Experiment gives bulk AsGa (cubic, F-43m) a band gap of 1.35 eV. DFT-PBE predicts that the (11-20) surface of 2H-AsGa (6.1 Å film) has a theoretical VBM–CBM gap of 0.9 eV.
DFT-PBE gives intermetallic Ni<sub>2</sub>CuAl (Pmm2, orthorhombic) a theoretical VBM–CBM gap of 0.0 eV.
DFT (LDA) predicts that gallium aluminum arsenide (Ga<sub>2</sub>Al<sub>3</sub>As<sub>5</sub>) (Imm2, orthorhombic) has a theoretical VBM–CBM gap of 0.9 eV.
DFT-PBEsol predicts that the (11-20) surface of silver chromium sulfide (AgCrS<sub>2</sub>) (R3m, rhombohedral) (6.9 Å film) (remark: doubtful: the gap is so narrow that the bands may be crossed or inverted) has a theoretical VBM–CBM gap of 0.1 eV.
r2SCAN+rVV10 gives a sheet of MoReS4 (C2/m) (1 layer) a theoretical VBM–CBM gap of 0.0 eV.
revPBE+D3(BJ) gives the (11-20) surface of indium gallium aluminum phosphide (In<sub>2</sub>Ga<sub>2</sub>AlP<sub>5</sub>) (R3m, rhombohedral) (6.0 Å film) a theoretical VBM–CBM gap of 0.6 eV.
vdW-DF-C09 gives a free-standing 2D crystal of scandium chloride (ScCl<sub>3</sub>) (R-3, rhombohedral) (2 layers) a theoretical VBM–CBM gap of 3.8 eV.
DFT-PBE predicts that intermetallic Fe<sub>2</sub>Co<sub>3</sub>Al (P4/mmm, tetragonal) has a theoretical VBM–CBM gap of 0.0 eV.
DFT-PBEsol gives intermetallic Ti<sub>2</sub>Cu<sub>12</sub>AlNi (Fmm2, orthorhombic) a theoretical VBM–CBM gap of 0.0 eV.
DFT (LDA) predicts that the (11-20) surface of delta-NW (P-6m2, hexagonal) (4.3 Å film) has a theoretical VBM–CBM gap of 0.0 eV.
In the lab, bulk AlN (wurtzite, P63mc) shows a band gap of 6.2 eV (300 K, direct). r2SCAN+D4 gives the (11-20) surface of wurtzite AlN (P6<sub>3</sub>mc, hexagonal) (9.4 Å film) a theoretical VBM–CBM gap of 3.6 eV.
optB88-vdW gives BrPPbZr (Pmn2<sub>1</sub>, orthorhombic) a theoretical VBM–CBM gap of 0.0 eV.
DFT (LDA) predicts that scandium gallium aluminum oxide (ScGaAl<sub>2</sub>O<sub>6</sub>) (R3, rhombohedral) has a theoretical VBM–CBM gap of 4.7 eV.
DFT (r2SCAN) gives Cu2In2STe2Se (No. 1) a theoretical VBM–CBM gap of 0.2 eV.
When GaTe (C2/m) is measured, the band gap is 1.67 eV (nanostructure, 4 layers, room-temperature photoluminescence peak). PBEsol+D3 gives a free-standing 2D crystal of epsilon-GaTe (P-6m2, hexagonal) (3 layers) a theoretical VBM–CBM gap of 0.7 eV.
PBE+D3 gives CrB-type SiSr (Cmcm, orthorhombic) a theoretical VBM–CBM gap of 0.0 eV.
HSE06@PBE gives a free-standing 2D crystal of indium gallium sulfide (InGaS<sub>2</sub>) (R3m, rhombohedral) (2 layers) a theoretical VBM–CBM gap of 2.2 eV.
Experiment gives bulk ZnSb (orthorhombic, Pbca) a band gap of 0.56 eV (0 K). PBE0@PBE gives the (010) surface of orthorhombic ZnSb (Pbca) (7.7 Å film) a theoretical VBM–CBM gap of 1.6 eV.
HSE06@PBE gives intermetallic CsK<sub>3</sub>Ag<sub>2</sub>Bi<sub>2</sub> (Pm, monoclinic) a theoretical VBM–CBM gap of 1.1 eV.
DFT (r2SCAN) predicts that the (110) surface of Ge (Ia-3) (9.8 Å film, hydrogen-capped) (remark: doubtful: the gap is so narrow that the bands may be crossed or inverted) has a theoretical VBM–CBM gap of 0.1 eV.
DFT-PBE predicts that a (001) thin film of intermetallic Ag<sub>2</sub>CuAl<sub>2</sub> (about 9 Å thick ({110} on the underlying tetragonal axes), with Au for the outermost Ag) has a theoretical VBM–CBM gap of 0.0 eV.
DFT (r2SCAN) predicts that AsLi<sub>6</sub>Sb (Amm2, orthorhombic) has a theoretical VBM–CBM gap of 0.9 eV.
Measurements on bulk O2Sn (P42/mnm) find a band gap of 3.6 eV (300 K, optical). DFT-PBEsol predicts that the (110) surface of rutile O<sub>2</sub>Sn (6.7 Å film) has a theoretical VBM–CBM gap of 1.2 eV.
r2SCAN+D4 predicts that the (111) surface of α′-Ag3In (Pm-3m) (4.9 Å film) has a theoretical VBM–CBM gap of 0.0 eV.